Within LAK, a neutral Ir vacancy in TiIrO4 [P-421m] (24 atoms/cell) is found to have a D(E) averaged from about 0.4 eV below to about 0.4 eV above EF of 0.447 states/eV per atom.
Within LDA, Se substituting for Cl (next to 1 Mg and 2 Zn) in a sheet of Mg2ZnCl6 (sublattice concentration 1/18) is found to have a net spin magnetic moment per cell of 1 μ_B and a maximum local spin moment of 0.701 μ_B.
A neutral As vacancy (site 1 of 4) in Al5PAs4 [Cm] (30 atoms/cell) was studied in HSE06, where its computed largest energy gap near the Fermi level equals 0.837 eV, its computed electronic gap between occupied and empty levels equals 0.000 eV and its maximum local spin moment equals 0.082 μ_B.
Within LDA, the yttrium orthoaluminate (11-20) surface [R-3c] (7.9 Å thin film) (remark: doubtful: it includes the strain energy of another functional's geometry) is found to have a surface energy of 1.74 J m-2.
In substituting for Sn (site 3 of 4) in SnGeSi [Pmm2] (12.5% In-doped) was studied in r²SCAN, where its lattice constant a equals 4.063 Å, its b equals 4.176 Å, its length of lattice vector c equals 18.03 Å, its ⟨d⟩ from the doped site to its 4 NNs equals 2.701 Å and its ΔV/V (per-atom volumes) equals -0.174 %.
Within PBEsol, a slab model of the (001) surface of lithium iodide (~15 Å thick) is found to have an EA of 1.74 eV.
A nanosheet of beta-H2NiO2 (3 ML) was studied in PW91, where its EA equals 1.40 eV.
As substituting for Si (next to 3 Hf, 4 Pt and 3 Si) in HfPtSi2 [Pmn21] (sublattice concentration 1/16) was studied in rev-vdW-DF2, where its D(E) averaged from about 0.4 eV below to about 0.4 eV above EF equals 0.354 states/eV per atom.
Ti substituting for Mo in NbMoN2 [P-6m2] (sublattice concentration 1/9) was studied in r²SCAN, where its lattice constant a equals 2.935 Å, its length of lattice vector c equals 5.521 Å, its ⟨d⟩ from the doped site to its 6 NNs equals 2.164 Å and its ΔV/V (per-atom volumes) equals -0.456 %.
A neutral In vacancy (site 3 of 3) in In7Bi [P-6m2] (24-atom supercell, In-rich conditions) was studied in PBE+D3(BJ) (remark: doubtful: it includes the strain energy of another functional's geometry), where its ΔEf equals 0.58 eV.
Within LDA, the (001) surface plane of titanium dioxide(B) [C2/m] (18.8 Å thin film) is found to have an ionization energy of 7.25 eV. In the lab, TiO2 (P42/mnm) shows an ionisation energy of 7.36 eV (single crystal, (001) face, photoelectron spectroscopy).
Within PBE0, Al4In2WO12 [P1] (remark: doubtful: it includes the strain energy of another functional's geometry) is found to have a ΔH_mix relative to Al6WO12 (R-3) and In6WO12 (R-3) of 37.88 meV per atom.
the wurtzite indium nitride (11-20) surface [P63mc] (8.8 Å thin film) was studied in PBE, where its EA equals 5.02 eV. Experiment gives InN (P63mc) an electron affinity of 5.8 eV.
CdI2-type palladium ditelluride (biaxially strained by -1% in the (0001) plane) was studied in r²SCAN+rVV10, where its D(E) averaged from about 0.4 eV below to about 0.4 eV above EF equals 0.450 states/eV per atom.
Within PBEsol, the Ta5NbC6 (100) surface [C2/m] (14.2 Å thin film) is found to have a D(E) averaged from about 0.2 eV below to about 0.2 eV above EF of 0.387 states/eV per atom.
Within HSE06, Sb4Se2STe3 [C2/m] (remark: doubtful: it includes the strain energy of another functional's geometry) is found to have a ΔH_mix relative to Sb4Se3Te3 (P-1) and Sb4S3Te3 (P-1) of 2.928 meV per atom.
the CrPAs (100) surface [C2/m] (7.3 Å thin film) was studied in PBE (remark: doubtful), where its computed band gap equals 0.00 eV.
Within HSEsol, F substituting for O (next to 3 V) in Al3V3C4O4 [Pm] (12.5% F) is found to have a net spin magnetic moment per cell of 6.966 μ_B and a maximum local spin moment of 1.382 μ_B.
A neutral Se vacancy (site 1 of 3) in a sheet of Ge2SSe3 (36-atom supercell, referenced to the pure elements) was studied in PBEsol, where its ΔEf equals 0.21 eV.
ilmenite-type potassium metaantimonate was studied in r²SCAN, where its lattice constant a equals 5.397 Å and its length of lattice vector c equals 18.30 Å. When it is measured, a = 5.361, c = 18.211 Å (diffraction).
Within PET-OMat-S (machine-learned potential), the (11-20) surface of AuCu2 [P-3m1] (4.1 Å film) is found to have a surface energy of 1.25 J m-2.
Within HSE06@PBE, Cd3SeTe2 [Imm2] is found to have a computed band gap of 1.21 eV.
BiSb3SSe5 [Cm] was studied in MACE-MPA-0 (machine-learned potential) (remark: doubtful: it includes the strain energy of another functional's geometry), where its ΔHf equals -0.23 eV atom⁻¹.
Within HSE06+D3(BJ)-ATM, the (10-10) surface of wurtzite AlN [P63mc] (13.5 Å film) is found to have a computed lowest direct bandgap of 4.050 eV. As measured, bulk AlN (2H, P63mc) has a band gap of 6.2 eV (direct).